| Compound | Space group | Case | Functional | V/N [Å³ per atom] | observed |
|---|---|---|---|---|---|
| NaAlGe | P4/nmm | - | PW91 | 22 | volume = 21.46 Å³/atom (diffraction) |
| B2NP | Cm | +0.75% uniaxial strain along [010] | r²SCAN+D3(BJ) | 10 | - |
| CuAu-ordered GaAlN2 | P-4m2 | +1.6% biaxial strain in the (001) plane | LAK | 11 | - |
| Ti2NbCN2 | P3m1 | - | DFT (PBEsol) | 10 | - |